Computed values

fct CoPt, 6 GPa | r2SCAN meta-GGA | net spin moment: 1.21 μB per atom [experiment: CoPt (P4/mmm) at ambient pressure: net moment 1.2 μB/atom]
FePt₃ (space group #123), 3 GPa | r2SCAN meta-GGA | net spin moment: 0.00 μB per atom [experiment: Fe0.25Pt0.75 (alloy, Fm-3m) at ambient pressure: saturation moment per atom 0.94 μB (4.2 K, magnetization)]
Fe₄As (space group #221) | r2SCAN meta-GGA | net spin moment: 2.28 μB per atom
TaCrP₂ (space group #156) | DFT (PBE) | net spin moment: 0.35 μB per atom